Calculated properties

| formula | space group | case | experimental value | theory | remark | bulk modulus [GPa] |
|---|---|---|---|---|---|---|
| rock-salt ScN | Fm-3m | - | bulk modulus 221 GPa (powder, synchrotron XRD in a diamond anvil cell to 53.9 GPa) | DFT-PBE | - | 200 |
| K3TaNb2O9 | Cm | - | - | MACE-MPA-0 (machine-learned potential) | - | 103 |
| PtZn₂ | Fm3̄m, #225 | - | - | MACE-MPA-0 (machine-learned potential) | - | 101 |
| TaNb | Cmmm, #65 | - | - | DFT-r2SCAN | - | 189 |
| SnGeO₄ | Cmmm, #65 | - | - | SevenNet-0 (machine-learned potential) | - | 197 |
| CdSb₂ | Pna2₁, #33 | - | - | vdW-DF-C09 | - | 43 |
| Cr₂MnP₃ | P3̄m1, #164 | - | - | SevenNet-0 (machine-learned potential) | doubtful: it relaxed to a cell whose proportions differ from the given one's by over 8% | 162 |
| B₅Sb₃As₂ | Imm2, #44 | - | - | PET-OMat-S (machine-learned potential) | - | 106 |
| TaMoIrCo₅ | Amm2, #38 | - | - | SevenNet-0 (machine-learned potential) | - | 240 |
| niobium monocarbide | P6̄m2, #187 | - | NbC (Fm-3m): bulk modulus 307 GPa (initial value from lattice parameter compression, shock-based marker pressure scale, high-pressure X-ray diffraction) | DFT-PBE | - | 269 |
| W3TaFe8 | P3m1 | - | - | EAM (force field) | - | 246 |
| platinum disulfide | P3̄m1, #164 | - | - | DFT (LDA) | - | 86 |
| Lu₂Sc₃N₅ | Immm, #71 | - | - | PET-OMAD-S (machine-learned potential) | - | 193 |
| WMo₃N₄ | Fdd2, #43 | - | - | MACE-MPA-0 (machine-learned potential) | - | 421 |
| Ba₂TiRuO₆ | P4/mmm, #123 | - | - | SevenNet-l3i5 (machine-learned potential) | - | 156 |
| CsCl-type AlRu | - | constrained to the TiRu lattice | unstrained AlRu (Pm-3m): bulk modulus 208 GPa (polycrystal, experimental column of Table 8) | DFT-PBE | - | 145 |
| BaTiTe3 | P63/mmc | - | - | SevenNet-l3i5 (machine-learned potential) | - | 38 |
| inverse perovskite Ca₃PbO | - | P = 1 GPa | - | rSCAN | - | 61 |
| In2GaP3 | P3m1 | - | - | GFN1-xTB (tight binding) | - | 70 |
| rock-salt zinc telluride | Fm3̄m, #225 | - | ZnTe (zincblende, F-43m): bulk modulus 51 GPa | PET-MAD-S 1.6 (machine-learned potential) | - | 55 |
| PbSiGe2 | P-4m2 | - | - | PET-MAD-S 1.6 (machine-learned potential) | - | 58 |
| NbPt₂Ta₃ | Pmc2₁, #26 | - | - | PET-OMat-S (machine-learned potential) | - | 208 |
| AlGaS₃ | R3c, #161 | - | - | PET-OMat-S (machine-learned potential) | - | 89 |
| Mg7Se2Te5 | R3m | - | - | PET-OMat-S (machine-learned potential) | - | 36 |
| GaAl₃N₄ | P4̄3m, #215 | - | - | DFT-PBEsol | - | 199 |
| sodium | Im3̄m, #229 | - | bulk modulus 7 GPa | DFT-PBEsol | - | 8 |
| SnSi₇ | P4̄3m, #215 | - | - | DFT (LDA) | - | 87 |
| CuAl₃ | C2/m, #12 | - | - | EAM (force field) | - | 100 |
| TiCo2Al | P4/mmm | - | - | DFT-r2SCAN | - | 177 |
| SnSiO₄ | C222₁, #20 | - | - | MACE-MPA-0 (machine-learned potential) | - | 19 |
| Mg₂AsI | R3m, #160 | - | - | DFT-PBE | - | 16 |
| Sn3Si5 | R3m | - | - | PET-OMat-S (machine-learned potential) | - | 59 |